First-principles data

When the (10-10) surface of Pd2Si (P-62m) (outer planes as cut: Pd/Pd2Si/Pd/Si at depths of 0.0/1.5/3.0/3.4 Å) is calculated with rev-vdW-DF2 (remark: not checked against measurements), the work function is 4.6 eV. Experimentally, Pd2Si (P-62m) has a work function of 5.1 eV.
When the (111) surface of NiAl (Pm-3m) (outer planes as cut: Al/Ni/Al/Ni at depths of 0.0/0.8/1.7/2.5 Å) is calculated with r²SCAN+rVV10//rev-vdW-DF2 (remark: not checked against measurements), the work function is 4.5 eV. Experiment gives NiAl (CsCl structure (B2), Pm-3m) a work function of 4.81 eV ((110) face, photoemission low-energy cutoff).
We ran RPBE on a pseudomorphic double layer of ruthenium on the (111) surface of copper (remark: the added element's arrangement is assumed) and found that its work function is 4.7 eV.
We ran r²SCAN+rVV10 on rescaled PBEsol geometries on the (11 -1 1)-oriented surface of iridium (No. 225) (unreconstructed, vicinal to (100)) (remark: not checked against measurements) and found that its work function is 5.6 eV.
We ran optB88-vdW//rev-vdW-DF2 on the (10-10) surface of VSi2 (P6222) (outer planes as cut: Si/Si2/V/Si2 at depths of 0.0/0.6/1.3/1.9 Å) (remark: not checked against measurements) and found that its work function is 4.7 eV. Measurements on VSi2 (P6222) find a work function of 3.2 eV (298 K).
We ran RPBE//rev-vdW-DF2 on a (021) slab of zirconium disilicide (No. 63) (outer planes as cut: Zr/Si/Si/Si at depths of 0.0/0.7/1.0/2.0 Å, axes: 3.7 × 14.8 × 3.7 Å) (remark: not checked against measurements) and found that its work function is 3.2 eV. As measured, ZrSi2 (Cmcm) has a work function of 3.95 eV.
When a (211) slab of nickel disilicide (No. 225) is calculated with rev-vdW-DF2 (remark: not checked against measurements), the work function is 5.0 eV. In experiments on NiSi2 (Fm-3m), the work function is 5.03 eV.
When the (132) surface of Rh (Fm-3m) (unreconstructed, vicinal to (111)) is calculated with r²SCAN+rVV10 on rescaled PBEsol geometries (remark: not checked against measurements; run without spin, though a magnetic state lies lower), the work function is 4.8 eV. In experiments on Rh (Fm-3m), the work function is 4.98 eV (thermionic emission).
When a pseudomorphic double layer of titanium on the (110) surface of tantalum is calculated with DFT (PBEsol) (remark: the added element's arrangement is assumed), the work function is 4.3 eV.
We ran RPBE on rescaled PBEsol geometries on the (2 -1 1)-oriented surface of ruthenium aluminide (No. 221) (unreconstructed, vicinal to Al-ended (100), lowest-energy edge termination in PBEsol at midway chemical potentials, whose least coordinated atom is Al with 6 neighbours, stoichiometric) (remark: not checked against measurements) and found that its work function is 4.2 eV.
When a (101) slab of zirconium trialuminide (No. 139) (outer planes as cut: Al/Zr/Al/Zr at depths of 0.0/0.5/1.0/1.4 Å, axes: 4.0 × 4.0 × 17.3 Å) is calculated with r²SCAN+rVV10//rev-vdW-DF2 (remark: not checked against measurements), the work function is 4.2 eV. When ZrAl3 (phase not stated) is measured, the work function is 3.31 eV (1400 K, approximate).
We ran optB88-vdW//rev-vdW-DF2 on a (130) slab of scandium monosilicide (No. 63) (outer planes as cut: Sc/Si/Si/Sc at depths of 0.0/0.4/1.7/2.1 Å, axes: 4.0 × 9.9 × 3.7 Å) (remark: not checked against measurements) and found that its work function is 3.5 eV.
We ran r²SCAN+rVV10 on rescaled PBEsol geometries on the (3 2 -3) surface of WSi2 (C11b structure, unreconstructed, vicinal to (110)) (remark: not checked against measurements) and found that its work function is 4.4 eV.
We ran RPBE//rev-vdW-DF2 on a (111) slab of titanium monosilicide (No. 62) (outer planes as cut: Si/Ti/Si/Ti at depths of 0.0/0.6/0.8/1.0 Å, axes: 6.5 × 3.6 × 5.0 Å) (remark: not checked against measurements) and found that its work function is 4.3 eV.
We ran r²SCAN+rVV10//rev-vdW-DF2 on a (10-10) slab of pentatitanium trisilicide (No. 193) (outer planes as cut: Ti2/Ti2/Si2/Si2 at depths of 0.0/0.5/0.9/2.3 Å) (remark: not checked against measurements) and found that its work function is 3.7 eV. As measured, Ti5Si3 (P63/mcm) has a work function of 3.71 eV.
When the (3 2 -1)-oriented surface of tungsten (No. 229) (unreconstructed, vicinal to (110)) is calculated with r²SCAN+rVV10 on rescaled PBEsol geometries (remark: not checked against measurements), the work function is 4.5 eV.